Formula & Space group & System & Method & Remark & Result & experiment \\
\hline
Cu₃Cr & Pmmn, #59 & under biaxial strain of -2% in the (001) plane & PBEsol & - & near-Fermi-level density of states (DOS, window half-width ≈ 0.2 eV) 0.588 states/eV per atom; largest atomic spin magnetic moment 2.874 μB; elastic strain energy 7.982 meV atom⁻¹; direction-averaged in-plane stress σ_ip (positive for tension) -5.070 GPa & - \\
Zr2CrAg & P4/mmm & +2% biaxial strain in the (001) plane, other dimensions held & r2SCAN & - & near-Fermi-level density of states (DOS, window half-width ≈ 0.2 eV) 0.966 states/eV per atom; mean Fermi speed 3.105 10⁵ m/s; elastic strain energy 11.77 meV atom⁻¹; direction-averaged in-plane stress σ_ip (positive for tension) 4.857 GPa & - \\
Pd₅ScAs & P4/mmm, #123 & - & SCAN+rVV10 & - & near-Fermi-level density of states (DOS, window half-width ≈ 0.2 eV) 0.223 states/eV per atom & - \\
epsilon carbide (Fe₃C) & - & under biaxial strain of -2.25% in the (0001) plane & MS0 & - & near-Fermi-level density of states (DOS, window half-width ≈ 0.2 eV) 0.633 states/eV per atom; near-E_F spin polarization -34.01 %; largest atomic spin magnetic moment 2.163 μB & - \\
ZnBe₂Mg₂Te₅ & R3m, #160 & 0.5 GPa & mBEEF & - & near-Fermi-level density of states (DOS, window half-width ≈ 0.2 eV) 0.228 states/eV per atom & - \\
NiTiSi₂ & Cmcm, #63 & - & r2SCAN & - & near-Fermi-level density of states (DOS, window half-width ≈ 0.2 eV) 0.257 states/eV per atom; G_H 80.75 GPa; E_Hill 207.1 GPa; polycrystalline Poisson's ratio ν (Hill average) 0.283; v_L (polycrystal) 7.308 km s⁻¹; polycrystalline shear wave velocity 4.022 km s⁻¹ & - \\
orthorhombic PdSi & - & +1.5% [010] uniaxial strain & PBEsol & - & near-Fermi-level density of states (DOS, window half-width ≈ 0.2 eV) 0.228 states/eV per atom; elastic strain energy 0.913 meV atom⁻¹; uniaxial stress (tension positive) 1.429 GPa & - \\
Gd₃Si₂ & P4/mbm, #127 & - & PBEsol+SOC & - & near-Fermi-level density of states (DOS, window half-width ≈ 0.2 eV) 0.853 states/eV per atom; largest atomic spin magnetic moment 6.924 μB; highest atom-resolved orbital moment m_L in absolute value 0.029 μB & - \\
Pd₃Ag₅ & Amm2, #38 & - & r2SCAN & - & near-Fermi-level density of states (DOS, window half-width ≈ 0.2 eV) 0.368 states/eV per atom & - \\
Cu₄Ti₃ & I4/mmm, #139 & -1.5% [110] uniaxial strain & SOGGA & - & near-Fermi-level density of states (DOS, window half-width ≈ 0.2 eV) 0.533 states/eV per atom; near-E_F spin polarization 2.38 %; largest atomic spin magnetic moment 0.254 μB & unstrained Cu4Ti3 (I4/mmm): ordered moment 0.17 μB (single crystal, for Ti, 5 K, single-crystal neutron diffraction) \\
WTiCSi & R3m, #160 & - & SOGGA11 & - & near-Fermi-level density of states (DOS, window half-width ≈ 0.2 eV) 0.697 states/eV per atom; mean Fermi speed 3.410 10⁵ m/s & - \\
Co4Ge & C2/c & spins ferromagnetic & HISS & - & near-Fermi-level density of states (DOS, window half-width ≈ 0.2 eV) 0.258 states/eV per atom; near-E_F spin polarization -21.91 %; largest atomic spin magnetic moment 1.936 μB & - \\
VTaNbN3 & P3m1 & - & LDA & - & near-Fermi-level density of states (DOS, window half-width ≈ 0.2 eV) 0.591 states/eV per atom & - \\
Mo2W5 & R-3m & on the lattice of Ta2W5 & optB88-vdW & - & near-Fermi-level density of states (DOS, window half-width ≈ 0.2 eV) 0.536 states/eV per atom & - \\
HfMgTe₂ & P6₃/mmc, #194 & - & mBEEF & - & near-Fermi-level density of states (DOS, window half-width ≈ 0.2 eV) 0.028 states/eV per atom & - \\
In₂ZnPdIr₂Ti₃ & Amm2, #38 & same cell size and shape as Zr₃Ir₂PdZnIn₂ & LDA & - & near-Fermi-level density of states (DOS, window half-width ≈ 0.2 eV) 0.758 states/eV per atom & - \\
D019 Ir₃Mo & - & under biaxial strain of -1% in the (0001) plane & PBEsol & doubtful: the average over energy may be far from the value at the Fermi level itself, and can even change the other way & near-Fermi-level density of states (DOS, window half-width ≈ 0.2 eV) 0.571 states/eV per atom & - \\
AlPtCoTi & Pmma, #51 & - & HSE06 & - & near-Fermi-level density of states (DOS, window half-width ≈ 0.2 eV) 0.293 states/eV per atom & - \\
BiPb₂AgNi₃ & Cm, #8 & - & TPSS & - & near-Fermi-level density of states (DOS, window half-width ≈ 0.2 eV) 0.593 states/eV per atom & - \\
CoN & Fm3̄m, #225 & - & r2SCAN & - & near-Fermi-level density of states (DOS, window half-width ≈ 0.2 eV) 0.823 states/eV per atom; mean Fermi speed 2.492 10⁵ m/s; largest atomic spin magnetic moment 0.000 μB; energy difference ΔE with respect to the zincblende phase 207.5 meV atom⁻¹ & - \\
CdMoN2 & P63mc & on the lattice of ZnMoN2 & SCAN & - & near-Fermi-level density of states (DOS, window half-width ≈ 0.2 eV) 0.059 states/eV per atom & - \\
W2MoCo3 & Pmm2 & at 3 GPa & rev-vdW-DF2 & - & near-Fermi-level density of states (DOS, window half-width ≈ 0.2 eV) 1.151 states/eV per atom & - \\
Pd₅Re & Cmmm, #65 & (001)-plane biaxial strain: +2.4%, cell clamped out of plane & HSE06 & - & near-Fermi-level density of states (DOS, window half-width ≈ 0.2 eV) 0.637 states/eV per atom; elastic strain energy 22.53 meV atom⁻¹; direction-averaged in-plane stress σ_ip (positive for tension) 9.451 GPa & - \\
Al₃ZnNb₂ & R3̄m, #166 & - & LDA & - & near-Fermi-level density of states (DOS, window half-width ≈ 0.2 eV) 0.291 states/eV per atom & - \\
Al₂Fe₃Si & P3̄m1, #164 & - & r2SCAN & - & near-Fermi-level density of states (DOS, window half-width ≈ 0.2 eV) 0.764 states/eV per atom; near-E_F spin polarization -65.64 %; largest atomic spin magnetic moment 0.683 μB & - \\
IrBa₂O₄ & I4/mmm, #139 & under biaxial strain of -1% in the (001) plane & rev-vdW-DF2 & - & near-Fermi-level density of states (DOS, window half-width ≈ 0.2 eV) 0.528 states/eV per atom; elastic strain energy 2.808 meV atom⁻¹; direction-averaged in-plane stress σ_ip (positive for tension) -3.145 GPa & - \\
AlCu₃Ti₂ & Cmmm, #65 & - & PBEsol & - & near-Fermi-level density of states (DOS, window half-width ≈ 0.2 eV) 0.786 states/eV per atom; near-E_F spin polarization 9.00 %; G_H 48.36 GPa; E_Hill 130.3 GPa; largest atomic spin magnetic moment 0.466 μB; polycrystalline Poisson's ratio ν (Hill average) 0.347 & - \\
Pd₄RhSc₅ & P4/mmm, #123 & - & WC & - & near-Fermi-level density of states (DOS, window half-width ≈ 0.2 eV) 0.638 states/eV per atom & - \\
VZr₂S₂Se₄ & P3m1, #156 & - & r2SCAN+D3(BJ) & - & near-Fermi-level density of states (DOS, window half-width ≈ 0.2 eV) 0.251 states/eV per atom; near-E_F spin polarization 73.84 %; largest atomic spin magnetic moment 1.456 μB & - \\
Nb5Se4 & I4/m & +3% biaxial strain in the (110) plane & TASK & - & near-Fermi-level density of states (DOS, window half-width ≈ 0.2 eV) 0.477 states/eV per atom & - \\
Nb₂ZrN & P4/nmm, #129 & - & vdW-DF2 & - & near-Fermi-level density of states (DOS, window half-width ≈ 0.2 eV) 0.794 states/eV per atom & - \\
Al₅Cu₄Co & C2/m, #12 & - & SCAN+rVV10 & - & near-Fermi-level density of states (DOS, window half-width ≈ 0.2 eV) 0.316 states/eV per atom & - \\